Calculated properties

W2CrB2 (Pnnm, orthorhombic) | GGA-PBE | net spin moment: 0.00 μB per atom
anatase-type tin(IV) oxide, under uniaxial strain of +3% in the [001] direction | PET-OMat-S (machine-learned potential) | mean atomic volume: 14.3 Å³ per atom [experiment: unstrained SnO2 (P42/mnm): volume 11.91 Å³/atom (diffraction)]
manganese diselenide (MnSe2) (Pa-3, cubic) | r²SCAN | net spin moment: 1.67 μB per atom [experiment: MnSe2 (P-3m1): saturation moment per atom 1.3 μB (monolayer, film, approximate, MBE-grown on GaSe-seeded GaAs)]
CsNaClI (R3m, rhombohedral) | GGA-PBE | lowest zone-center optical phonon frequency (negative if imaginary): 43.52 cm⁻¹ | mean high-frequency relative permittivity: 2.804 | directionally averaged long-wavelength refractive index: 1.675 | signed birefringence (nε − nω): 0.010
ScBi2AlO6 (R3, rhombohedral) | GGA-PBEsol | formation energy: -2.19 eV atom⁻¹
Ga5InP4As2 (Cm) | GFN1-xTB (tight binding) (remark: without LO-TO splitting) | ω_max(Γ): 346 cm⁻¹
Co3Fe (Pm-3m, cubic) | SevenNet-l3i5 (machine-learned potential) | lowest zone-center optical phonon frequency (negative if imaginary): 137.7 cm⁻¹
MnFeNi6 (P4/mmm, tetragonal) | WC | density of states within about 0.2 eV of the Fermi energy: 0.743 states/eV per atom | spin polarisation in the vicinity of the Fermi level: -37.34 % | maximum atom-resolved spin moment: 3.264 μB
CaSrZr2O6 (P4/mmm, tetragonal) | GGA-PBE | mean atomic volume: 14.3 Å³ per atom
cubic perovskite lead(II) titanate, Pm-3m starting model | GGA-PBE | lowest zone-center optical phonon frequency (negative if imaginary): -183.6 cm⁻¹ | mean high-frequency relative permittivity: 8.545 [experiment: PbTiO3 (P4mm): electronic permittivity 7 (300 K)]
BaSrRuTiO6 (P4/nmm, tetragonal) | GGA-PBE | net spin moment: 0.10 μB per atom
AlGaSb2 (P3m1) | LDA | mean atomic volume: 28.1 Å³ per atom
In2B2P3As (Pmm2, orthorhombic), -0.75% equibiaxial strain in (100) | GGA-PBEsol | strain energy per atom: 1.211 meV atom⁻¹ | avg. in-plane stress (+ = tension): -1.504 GPa
scandium orthotantalate (ScTaO4) (P-4m2, tetragonal) | PET-OMAD-S+D3(BJ) (machine-learned potential) | mean atomic volume: 10.2 Å³ per atom
Zr3Mn3Ge2Si (P-62m) | GGA-PBE | maximum atom-resolved spin moment: 2.740 μB
CsKPtCl3Br3 (R3m, rhombohedral) | GGA-PBEsol | mean atomic volume: 29.7 Å³ per atom
TaSi (Fm-3m) | r²SCAN | C44: 43.11 GPa | polycrystalline Poisson's ratio ν (Hill average): 0.296 | polycrystalline longitudinal sound velocity: 5.182 km s⁻¹ | shear sound speed (polycrystalline): 2.789 km s⁻¹ | Debye temperature (elastic): 361.0 K
ZrNbRu2Si2 (Pm, monoclinic), +2% equibiaxial strain in (010) | GGA-PBEsol | density of states within about 0.4 eV of the Fermi energy: 0.718 states/eV per atom | avg. in-plane stress (+ = tension): 4.786 GPa
Pb2NbZrO6 (Fm-3m), +1.5% uniaxial strain along [110], other dimensions held | GGA-PBE | mean nearest-neighbour distance: 2.197 angstrom | shortest Nb nearest-neighbour distance: 2.024 angstrom | maximum first-shell bond length around niobium: 2.041 angstrom
Ga2S2Te (I41md, tetragonal), 2 GPa | GGA-PBEsol | mean atomic volume: 23.8 Å³ per atom
Pb4SSe2Te (Pmm2, orthorhombic), -1.5% equibiaxial strain in (001) | rev-vdW-DF2 (remark: doubtful: the gap is so narrow that the bands may be inverted) | average electron effective mass: 0.59 m_e
rock-salt HfN (Fm-3m) | GGA-PBE | compression modulus: 272 GPa [experiment: bulk modulus 306 GPa (rock salt, from single-crystal elastic constants)]
fcc gold | optB88-vdW | compression modulus: 144 GPa [experiment: bulk modulus 167 GPa (fcc, commercial purity)]
Sc6Cr8Rh7Ga8 (Fm-3m, cubic) | GGA-PBE | maximum atom-resolved spin moment: 0.530 μB
TaVCSn (Pmm2, orthorhombic), 10 GPa | MACE-MPA-0 (machine-learned potential) | mean atomic volume: 15.9 Å³ per atom
ordered Ge1.5Si1.5N4 (R3, rhombohedral), +1.6% equibiaxial strain in (0001) | LDA (remark: doubtful) | strain energy per atom: 7.986 meV atom⁻¹
In4Te2SeS (P3m1), -3% biaxial strain in the (0001) plane | LDA | mean atomic volume: 29.4 Å³ per atom
BaPbTi2O6 (P4/mmm, tetragonal) | AM05 | formation energy: -2.80 eV atom⁻¹
ordered TiSe0.5Te1.5 (P3m1, trigonal), fixed Mo2SeTe3 cell | GGA-PBEsol | density of states within about 0.2 eV of the Fermi energy: 0.759 states/eV per atom
SnGeSi4 (P3m1, trigonal), under uniaxial strain of -1.5% in the [1-100] direction | GFN1-xTB (tight binding) | strain energy per atom: 1.456 meV atom⁻¹ | axial stress under uniaxial loading (tensile positive): -1.261 GPa
In5Ga2P4As3 (R3m, rhombohedral) | GFN1-xTB (tight binding) | mean atomic volume: 25.5 Å³ per atom
C2Si3 (Cm, monoclinic), under uniaxial strain of -1.2% in the [100] direction | MACE-MPA-0 (machine-learned potential) | mean atomic volume: 12.0 Å³ per atom